First-principles data

InTaF8 (C2) was studied in r2SCAN+rVV10, where its V/N equals 14.3 A^3/atom. Co2VAl (Fm-3m) was studied in DFT (r2SCAN), where its V/N equals 11.7 A^3/atom. GeSe3 (C2221) was studied in r2SCAN+rVV10, where its V/N equals 28.5 A^3/atom. Within DFT (r2SCAN), Sc16O23(O2) (P1) (no spin) is found to have a V/N of 11.8 A^3/atom. Within DFT (r2SCAN), ScZnIn (F-43m) is found to have a V/N of 21.3 A^3/atom. Within r2SCAN+rVV10, Cs3(AsF6)F (P4/mbm) is found to have a V/N of 19.8 A^3/atom. Within DFT (r2SCAN), HgZnI2 (I-4m2) is found to have a V/N of 38.0 A^3/atom. GeRu2O7 (Pnna) was studied in r2SCAN+rVV10, where its V/N equals 10.1 A^3/atom. Within r2SCAN+rVV10, La3SbTe3 (R3c) is found to have a V/N of 32.4 A^3/atom. Mg2SiO4 (magnesium orthosilicate) (Cmmm) was studied in DFT (r2SCAN), where its V/N equals 9.8 A^3/atom. When Mg2SiO4 (Pnma) is measured, the volume is 10.37 Å³/atom (diffraction). Within DFT (r2SCAN), LiAgSn2F10·2H2O (P1) is found to have a V/N of 11.8 A^3/atom. Sc3NbN4 (P-3m1) was studied in DFT (r2SCAN), where its V/N equals 11.0 A^3/atom.